Calculated properties

GeSi5 (P-3m1)
functional: Tersoff (force field)
remark: without LO-TO splitting
highest phonon wavenumber at q = 0 (without LO–TO splitting): 528 cm⁻¹

UH2O4 (Cmce)
functional: r2SCAN+D3(BJ)
remark: without LO-TO splitting
highest phonon wavenumber at q = 0 (without LO–TO splitting): 3492 cm⁻¹

carbon dioxide (P42/mnm)
functional: rVV10
remark: without LO-TO splitting
highest phonon wavenumber at q = 0 (without LO–TO splitting): 2274 cm⁻¹
expt.: CO2 (alpha-CO2 (cubic), Pa-3): highest zone-centre phonon = 2344 cm⁻¹ (film, 65 K, infrared transmission spectroscopy)

Ge4S3Te (Amm2)
functional: GGA-PBEsol
remark: without LO-TO splitting
highest phonon wavenumber at q = 0 (without LO–TO splitting): 250 cm⁻¹

GaAl2BSb4 (Imm2)
functional: PET-OMat-S (machine-learned potential)
remark: without LO-TO splitting
highest phonon wavenumber at q = 0 (without LO–TO splitting): 592 cm⁻¹

K5H4Br (R-3m)
functional: GGA-PBEsol
remark: without LO-TO splitting
highest phonon wavenumber at q = 0 (without LO–TO splitting): 735 cm⁻¹

Pt4PdFe7 (P-1)
functional: EAM (force field)
remark: without LO-TO splitting
highest phonon wavenumber at q = 0 (without LO–TO splitting): 269 cm⁻¹

Li2BeSn (F-43m)
functional: r²SCAN
remark: without LO-TO splitting
highest phonon wavenumber at q = 0 (without LO–TO splitting): 386 cm⁻¹

GaSeO (P1)
functional: r²SCAN
remark: without LO-TO splitting
highest phonon wavenumber at q = 0 (without LO–TO splitting): 627 cm⁻¹

Cu3Ag2In (C2)
functional: SevenNet-0 (machine-learned potential)
remark: doubtful: it relaxed to a cell whose proportions differ from the given one's by over 8%; without LO-TO splitting
highest phonon wavenumber at q = 0 (without LO–TO splitting): 198 cm⁻¹

TaMoSi2 (R-3m)
functional: PET-MAD-S 1.6 (machine-learned potential)
remark: without LO-TO splitting
highest phonon wavenumber at q = 0 (without LO–TO splitting): 368 cm⁻¹

C26H28N4O2 (P21/c), at 0.5 GPa
functional: r2SCAN+D3(BJ)
remark: doubtful: the cell isn't fully relaxed; without LO-TO splitting
highest phonon wavenumber at q = 0 (without LO–TO splitting): 3223 cm⁻¹

HfPd2In (P4/mmm), +1.6% biaxial strain in the (001) plane
functional: GGA-PBEsol
remark: without LO-TO splitting
highest phonon wavenumber at q = 0 (without LO–TO splitting): 169 cm⁻¹

C7H8N4Te (P21)
functional: MACE-MPA-0+D3(BJ) (machine-learned potential)
remark: without LO-TO splitting
highest phonon wavenumber at q = 0 (without LO–TO splitting): 3161 cm⁻¹

ordered Sr0.5Ca1.5ZnNAs (Pm)
functional: PET-OMat-S (machine-learned potential)
remark: without LO-TO splitting
highest phonon wavenumber at q = 0 (without LO–TO splitting): 596 cm⁻¹

Cd3In (Pm-3m)
functional: SevenNet-l3i5 (machine-learned potential)
remark: without LO-TO splitting
highest phonon wavenumber at q = 0 (without LO–TO splitting): 78 cm⁻¹